DFT results

| Formula | Space group | Case | experiment | Theory | Computed Eg (direct) [eV] |
|---|---|---|---|---|---|
| InGaSSe | R3m, No. 160 | nanosheet, 2 layers | - | r2SCAN+rVV10 | 1.502 |
| SnSi2O6 | C2/c, No. 15 | - | - | HSE06@PBE | 4.902 |
| MgSn2O3 | P21/m, No. 11 | - | - | PBE0@PBE | 3.407 |
| chalcopyrite MgSiAs2(110) surface | - | 4.2 Å film | bulk MgSiAs2 (I-42d): band gap = 1.83 eV | revPBE+D3(BJ) | 1.303 |